DFT results

Compound & Symmetry & System & measured & Functional & Remark & Result \\
\hline
Pa3Pd7P4 & C2/m & - & - & r²SCAN & - & B$_{0}$ 165 GPa \\
Pd$_{7}$B$_{3}$ (21$\bar{3}$0) surface & P6$_{3}$mc & - & - & r²SCAN & on (21−30), O next to B, H to Pd & ΔE‡_diss from H$_{2}$O(g) (r²SCAN) 0.19 eV; r2SCAN E$_{act}$ for H$_{2}$O_ads dissociation 0.74 eV; E$_{TS}$ for H$_{2}$O dissociation in r2SCAN 0.195 eV; final-state energy for H$_{2}$O dissociation onto adjacent sites (r2SCAN) -1.24 eV \\
TiPtAl & P63/mmc & - & - & PBEsol & - & average volume per atom 15.0 Å³ per atom \\
K$_{2}$UOS$_{3}$ (100) surface & Pnma & - & - & r²SCAN & - & surface energy σ 0.34 J m⁻² \\
fcc Ir & Fm$\bar{3}$m & - & bulk modulus 355 GPa & r2SCAN+rVV10 & - & B$_{0}$ 392 GPa \\
cinnabar-type HgSe & - & thallium at the mercury position & - & the study of a defect (r2SCAN+rVV10, against HSE06's band edges) & - & defect formation energy E$_{f}$ (E$_{F}$ at midgap, most favorable chemical potentials) 0.33 eV \\
wolframite-type MgMoO$_{4}$ (010) surface & P2/c & on: cation & - & r2SCAN+U & - & E$_{ads}$(NH$_{3}$) on a metal or metalloid ion -0.90 eV \\
Sc$_{4}$PtTe & Pnma & neutral missing platinum atom & - & r²SCAN & - & total magnetic moment difference (cell with one vacancy minus perfect cell) 0.00 Bohr magnetons \\